Computed values

PtNiCu2 (Cm), (010) surface, 7.9 Å film by PBEsol -> work function 4.8 eV
ordered Ta0.25Nb0.75O2(100) surface (Cmmm), film 10.4 angstroms in thickness by PBEsol -> work function 3.9 eV
hcp copper(0001) surface, film 8.3 angstroms in thickness by SCAN -> density of states within about 0.2 eV of the Fermi level 0.343 states/eV per atom
Rb2PtI6 (Fm-3m) by PBEsol -> calculated band gap 0.2 eV; vs experiment: optical gap = 1.33 eV (powder)
alpha-alane (aluminum trihydride), (11-20) surface, film 9.0 angstroms in thickness by PET-OMAD-S+D3(BJ) (machine-learned potential) -> surface energy 0.9 J/m2
LaPd2Ge2 (Fmmm), at a (110) biaxial strain of +1.6%, indices referred to the ordered structure's axes by RPBE -> density of states within about 0.4 eV of the Fermi level 0.608 states/eV per atom
NiFe(100) surface (C2/m), film 16.2 angstroms in thickness by r2SCAN (remark: doubtful: it includes the strain energy of another functional's geometry) -> surface energy 2.1 J/m2
ordered Ge0.75Sn0.25 (P-3m1), In_Sn defect, 1/8 substitution by PBEsol -> lattice constant a 4.154 Å, lattice constant c 13.73 Å, mean distance from the doped site to its 4 nearest neighbours 2.620 Å, change in volume per atom -0.215 %
ordered Mo0.5W0.5S2 (Cm), two-dimensional crystal, 1-layer by LDA -> ionization energy 6.1 eV
PtCu2(100) surface (I4/mmm), film 4.1 angstroms in thickness by rev-vdW-DF2 (remark: doubtful: the cell's symmetry or starting geometry may have kept it from a lower structure) -> work function 5.2 eV
ScGaAl2O6 (R3) by MACE-MPA-0+D3(BJ) (machine-learned potential) -> transverse speed of sound in a polycrystal 4.758 km/s, elastic Debye temperature 743.2 K
ordered Hf0.5Ti0.5C (P4/mmm), Mn_Ti defect, doped with 12.5% manganese by PBEsol -> lattice constant a 3.158 Å, lattice constant c 4.445 Å, mean distance from the doped site to its 6 nearest neighbours 2.209 Å, change in volume per atom -0.670 %
CdZn5S6 (P3m1) by AM05 -> calculated band gap 1.8 eV
ScInO3 (R32) by PBE -> calculated band gap 3.0 eV
Ga2AlAs3 (Imm2) by HSE06@PBE -> calculated smallest direct gap 1.699 eV
KAg2AsO4 (I-42m) by r2SCAN -> energy of formation -1.1 eV/atom